Si₄Ge₃Sn in R3m, neutral Si on the Ge site (Si_Ge) (site 2 of 3), 32-atom supercell
functional: HSE06@PBE
calculated widest DOS gap near the Fermi level EF: 0.695 eV
calculated HOMO-LUMO gap: 0.695 eV

corundum-type Ga₂O₃, Zn-for-Ga substitution (Zn_Ga), 1 of 16 replaced
functional: AM05
calculated widest DOS gap near the Fermi level EF: 2.152 eV
calculated HOMO-LUMO gap: 0.000 eV
measured: undoped Ga2O3 (α, corundum, R-3c): band gap 5.1 eV

Cd₂STe in P3m1
functional: DFT (r2SCAN)
calculated widest DOS gap near the Fermi level EF: 0.477 eV
calculated HOMO-LUMO gap: 0.477 eV

Zr₂IrAuSn₂ in R3m, neutral Au vacancy (V_Au), 24-atom supercell
functional: DFT-PBE
calculated widest DOS gap near the Fermi level EF: 0.689 eV
calculated HOMO-LUMO gap: 0.000 eV

FeSi-type RuSi in P213, Ge substituting for Si, 1 in 16
functional: DFT (r2SCAN)
calculated widest DOS gap near the Fermi level EF: 0.276 eV
calculated HOMO-LUMO gap: 0.276 eV
measured: undoped RuSi (P213): band gap 0.26 eV (electrical transport)

Be2SiGeAs4 in I-4
functional: TASK
calculated widest DOS gap near the Fermi level EF: 1.086 eV
calculated HOMO-LUMO gap: 1.086 eV

cubic In₂Ge₂O₇
functional: HSE06@PBE
calculated widest DOS gap near the Fermi level EF: 3.007 eV
calculated HOMO-LUMO gap: 3.007 eV
measured: In2Ge2O7 (C2/m): band gap 4.43 eV

HfZr₃O₈ in I4̄2m
functional: HSE06@PBE
calculated widest DOS gap near the Fermi level EF: 6.158 eV
calculated HOMO-LUMO gap: 6.158 eV